We ran HSE06@PBE on rutile-type ZnF2 and found that its theoretical smallest direct gap is 6.098 eV. In the lab, it shows a band gap of 7.0 eV. We ran PET-OMat-S (machine-learned potential) on ZnAl2Se4 (I-4, No. 82) ([001] axis strained uniaxially by -2%) and found that its volume is 24.7 Å³/atom. As measured, unstrained ZnAl2Se4 (I-4) has a volume of 23.58 Å³/atom (diffraction).